First-principles data

HSE06 run on HgZnSi2O6 (P3m1) finished: threshold energy for strong absorption (10 per micrometer) = 3.763 eV, power reflection coefficient at 589 nm = 12.70 %, 589 nm refractive index = 2.094, k (589 nm) = 0.145, 193 nm refractive index = 2.132, k (193 nm) = 0.536
r2SCAN+D4 run on magnesium zinc selenide (MgZn3Se4) (P3m1), same cell size and shape as MgZn3S4 finished: electron effective mass m* = 0.16 mₑ
r2SCAN+D3(BJ) run on TeAsBr (P21/m) finished: atomic volume = 29.4 Å3/atom
r²SCAN run on Mg3La3Pt2Pd intermetallic (P-62m), (0001) plane strained biaxially by -1% finished: εzz (z normal to the (0001) plane) = 1.155 %
HISS run on B2 CoGa finished: DOS near EF (about ±0.2 eV) = 0.249 states/eV per atom, average band velocity magnitude at EF = 3.617 10⁵ m/s
GGA-PBEsol run on copper zinc zirconium selenide (Cu2ZnZrSe4) (Ama2) finished: relative energy E_rel (reference: I-42m ordering) = -35.47 meV atom⁻¹
TM run on Pu2Rh2In intermetallic (P4/mbm) finished: DOS near EF (about ±0.2 eV) = 2.247 states/eV per atom, spin polarization near the Fermi level = 78.74 %, largest local magnetic moment (spin contribution) = 4.945 μ_B
PET-OMAD-S (machine-learned potential) run on Cd3GeS3Te (Amm2), (001) plane strained biaxially by -4.5% finished: atomic volume = 24.7 Å3/atom
PBEsol+SOC run on plutonium rhodium silicide (PuRh2Si2) (I4/mmm) (remark: not the ground state) finished: DOS near EF (about ±0.2 eV) = 1.509 states/eV per atom, largest local magnetic moment (spin contribution) = 4.532 μ_B, maximum magnitude of the site-projected orbital moment = 2.585 μ_B
r²SCAN run on MgBeSnPbP4 (Aem2) finished: crystal density = 4.374 g/cm3, average nearest-neighbor distance = 2.323 Å, unit-cell parameter a = 7.958 Å, b = 7.979 Å, cell length c = 11.55 Å
r²SCAN run on La4SnPTe2 (P2/m) finished: atomic volume = 33.2 Å3/atom
GGA-PBEsol run on GdSn3 intermetallic (P4/mmm), ε_[110] = -0.5%, uniaxial finished: atomic volume = 25.0 Å3/atom; vs lab value: unstrained GdSn3 (Pm-3m): volume = 25.46 Å³/atom (diffraction)
GGA-PBEsol run on cesium chromium tin bromide (Cs4CrSnBr12) (R-3m) finished: ΔEf = -1.36 eV/atom
DSH run on Pb3SeTe2 (P-3m1) finished: calculated VBM–CBM gap = 0.91 eV
LDA run on Cd4AsSe2I (Aem2) (remark: doubtful: it includes the strain energy of another functional's geometry) finished: relative energy E_rel (reference: I-42m ordering) = 2.838 meV atom⁻¹
revTPSS run on L12 Fe3Ga (Pm-3m) finished: DOS near EF (about ±0.2 eV) = 0.470 states/eV per atom, average band velocity magnitude at EF = 2.902 10⁵ m/s, spin polarization near the Fermi level = -31.95 %, largest local magnetic moment (spin contribution) = 2.352 μ_B; vs lab value: Fe3Ga (Fm-3m): ordered moment = 2.18 μB (for Fe, 298 K, site D)
SevenNet-0+D3(BJ) (machine-learned potential) run on lead zinc oxide (Pb2ZnO3) (P-3m1) (remark: doubtful: the cell is unstable against strain in DFT) finished: elastic stiffness coefficient c11 = 96.23 GPa, elastic stiffness coefficient c12 = 128.1 GPa, elastic stiffness coefficient c13 = 88.05 GPa, elastic stiffness coefficient c33 = 184.7 GPa, elastic stiffness coefficient c44 = 42.24 GPa
r²SCAN run on strontium lead telluride (SrPb2Te3) (P-3m1) finished: ΔEf = -1.00 eV/atom
WC run on Li2GeTe3 (P1) (remark: doubtful) finished: mh* (harmonic average over directions) = 0.809 mₑ
GGA-PBEsol run on KYHfTiO6 (F-43m), at a pressure of 2 GPa finished: calculated minimum direct band gap = 2.271 eV
r²SCAN run on SrAg2GeS4 (Pmn21) finished: mh* (harmonic average over directions) = 0.877 mₑ
evGW0@r2SCAN run on calcium potassium iodide (CaK2I4) (C2/m), same cell size and shape as CaTl2I4 finished: calculated VBM–CBM gap = 6.16 eV
EAM (force field) run on PtCo2Pd (P3m1) finished: GH = 63.42 GPa, Hill Young's modulus EH = 173.4 GPa, elastic stiffness coefficient c11 = 315.0 GPa, elastic stiffness coefficient c12 = 195.7 GPa, elastic stiffness coefficient c13 = 156.1 GPa, elastic stiffness coefficient c33 = 319.0 GPa
PBE+U run on samarium manganese copper oxide (SmMn4Cu3O12) (Im-3) finished: atomic volume = 10.3 Å3/atom
r²SCAN run on Pb2Ge3O8 (C2/m) finished: ΔEf = -1.70 eV/atom
optB86b-vdW run on titanium cobalt germanide (TiCo6Ge6) (P6/mmm) finished: calculated VBM–CBM gap = 0.00 eV
GGA-PBEsol run on Co4CuIn5 (P4/mmm) finished: ΔEf = 0.10 eV/atom
GGA-PBEsol run on MnFe6Pt intermetallic (Pmm2), same cell size and shape as MnFe6Ni finished: magnetic moment per atom = 1.94 μB per atom
PBEsol+DMFT run on PdNi2In (P4/mmm), +1% biaxial strain in the (001) plane finished: calculated VBM–CBM gap = 0.00 eV
LDA run on Ti3ZnIn2 intermetallic (P4/mmm) finished: atomic volume = 16.7 Å3/atom
GGA-PBEsol run on samarium aluminum hydride (SmAlH6) (R-3m) finished: ΔEf = -0.30 eV/atom
PET-OMAD-S (machine-learned potential) run on indium hydride (InH3) (R-3c), at a pressure of 10 GPa finished: atomic volume = 8.8 Å3/atom